monoclinic C4O6 in No. 14; PET-MAD-S 1.6+D3(BJ) (machine-learned potential); cell volume per atom: 11.3 Å³ per atom
tetragonal SnAuCo2 in No. 123, +1% isotropic strain within the (100) plane; DFT (PBEsol); cell volume per atom: 14.2 Å³ per atom
tetragonal Pt4ScEu3 in No. 123; r2SCAN meta-GGA; cell volume per atom: 21.5 Å³ per atom
Mn3GeSn2 in P6/mmm, no spin; r2SCAN meta-GGA; D(E) averaged from about 0.4 eV below to about 0.4 eV above E_F: 1.556 states/eV per atom; ΔE vs. FM start: 894.1 meV per Mn atom
orthorhombic In3BP4 in No. 44, -1.2% isotropic strain within the (001) plane; r2SCAN meta-GGA; longest P bond length in the first coordination shell: 2.593 angstrom; strain perpendicular to the (001) plane: 1.099 %
monoclinic CrMo2W2C5 in No. 8; PET-OMat-S (machine-learned potential); bulk elastic modulus: 348 GPa
orthorhombic In2BaB2O7 in No. 63; HSE06 hybrid DFT; computed E_g: 4.55 eV
NbMnRhAl in F-43m; HSE06 hybrid DFT; computed minimum vertical band gap: 0.845 eV; VRH shear modulus G: 139.2 GPa; polycrystalline Young's modulus (Hill): 346.6 GPa; elastic stiffness constant C11: 399.4 GPa; elastic stiffness constant C12: 140.4 GPa; elastic stiffness constant C44: 146.1 GPa
FeTeSe in P2/m; PET-OMat-S (machine-learned potential); lowest zone-centre optic mode frequency (negative when imaginary): 122.7 cm-1
tetragonal PbRb2Br2I2 in No. 139; LAK; cell volume per atom: 46.3 Å³ per atom
hexagonal Ga3PdSr2 in No. 187; PET-MAD-S 1.6 (machine-learned potential); VRH shear modulus G: 28.97 GPa; polycrystalline Young's modulus (Hill): 73.31 GPa; elastic stiffness constant C11: 109.6 GPa; elastic stiffness constant C12: 42.04 GPa; elastic stiffness constant C13: 29.24 GPa; elastic stiffness constant C33: 66.65 GPa
tetragonal NiCo2HfGe2 in No. 115, lattice fixed to that of HfPd2NiGe2; DFT (PBEsol); D(E) averaged from about 0.2 eV below to about 0.2 eV above E_F: 0.978 states/eV per atom; spin polarization P close to the Fermi level: -9.40 %; largest on-site spin moment: 0.582 μ_B
trigonal HgZnMg4As4 in No. 156, -3% axial strain in the [0001] direction; DFT-LDA; threshold energy for strong absorption (10 per micrometer): 1.356 eV; R at 589 nm: 44.48 %; 589 nm refractive index: 4.566; Im(ñ) at 589 nm: 1.383; 193 nm refractive index: 0.908; Im(ñ) at 193 nm: 2.467
triclinic C6H6N4O2 in No. 2, -1% isotropic strain within the (100) plane; r²SCAN+D3(BJ); unit-cell parameter a: 5.032 angstrom; b-axis length: 6.955 angstrom; length of lattice vector c: 9.821 angstrom; density: 1.728 g/cm^3; mean distance to the closest neighbouring atom: 1.151 angstrom; shortest N–neighbor distance in the first coordination shell: 1.013 angstrom [observed: C6H6N4O2 (P-1): a = 5.025, b = 7.098, c = 10.12 Å (single crystal, 153 K, single-crystal diffraction, on the paper's own axes)]
Ti5ZnSn2 in I4/mmm; r2SCAN meta-GGA; D(E) averaged from about 0.2 eV below to about 0.2 eV above E_F: 1.001 states/eV per atom
tetragonal SnNiCu2 in No. 123, -4.5% axial strain in the [110] direction; r²SCAN+rVV10; D(E) averaged from about 0.2 eV below to about 0.2 eV above E_F: 0.387 states/eV per atom; average Fermi velocity: 7.832 10⁵ m/s; E_strain: 19.50 meV per atom; σ (uniaxial, tension positive): -11.74 GPa
K4Li2AlGaP4 in I222; HSE06 hybrid DFT; longest Ga bond length in the first coordination shell: 2.438 angstrom
tetragonal Zn4PdSc5 in No. 123; r2SCAN meta-GGA; cell volume per atom: 18.3 Å³ per atom
monoclinic Na6AsPS8 in No. 6; SG4; cell volume per atom: 26.5 Å³ per atom
hexagonal AlNiLa in No. 189, +2.4% (0001) biaxial strain, out-of-plane dimension fixed; PET-OMAD-S (machine-learned potential); E_strain: 10.96 meV per atom; avg. in-plane stress (+ = tension): 3.345 GPa
tetragonal Bi2Ba4S in No. 139, at a pressure of 4.5 GPa; DFT (PBEsol) (remark: doubtful: the gap is so narrow that the bands may be inverted); conduction-band effective mass: 0.29 m₀
oxammite (C2H10N2O5), +1.6% isotropic strain within the (100) plane; r²SCAN+D3(BJ); cell volume per atom: 8.0 Å³ per atom [observed: unstrained C2H10N2O5 (P21212): volume = 8.30 Å³/atom (diffraction)]
orthorhombic In5Zn in No. 65; r2SCAN meta-GGA; cell volume per atom: 24.4 Å³ per atom
BaSrCa2Se8 in P422; SCAN; conduction-band effective mass: 0.44 m₀
tetragonal Ag5FCl4 in No. 139; PBE0; computed minimum vertical band gap: 3.380 eV
hexagonal SnRh2Ba in No. 194, -1% isotropic strain within the (10-10) plane; PET-MAD-S 1.6 (machine-learned potential); E_strain: 1.178 meV per atom; avg. in-plane stress (+ = tension): -0.805 GPa
Ti3Rh6In2Sn in Immm; r²SCAN+SOC (remark: doubtful: it includes the strain energy of another functional's geometry); formation energy per atom: -0.78 eV atom⁻¹
rhombohedral Al4Cu2Ag in No. 166; r2SCAN meta-GGA; density: 4.910 g/cm^3; mean distance to the closest neighbouring atom: 2.479 angstrom; unit-cell parameter a: 3.966 angstrom; length of lattice vector c: 25.54 angstrom; Al-site bond distance averaged over the first neighbor shell: 2.569 angstrom
tetragonal Zn2Pt2Co2ZrHf in No. 115, lattice fixed to that of HfZrCo2Ni2Zn2; DFT (PBEsol); total magnetic moment per atom: 0.07 μ_B/atom
trigonal TiHfS2Se2 in No. 164, +0.5% isotropic strain within the (0001) plane; HSE06+D3(BJ) (remark: doubtful); computed minimum vertical band gap: 0.385 eV
simple hexagonal Si in P6/mmm, started as Cmcm; DFT-LDA; computed E_g: 0.00 eV [observed: Si (diamond structure, Fd-3m): band gap = 1.1 eV (0 K)]
rhombohedral ZrMnY2S6 in No. 146, -1.6% isotropic strain within the (10-10) plane; HSE06 hybrid DFT; cell volume per atom: 22.6 Å³ per atom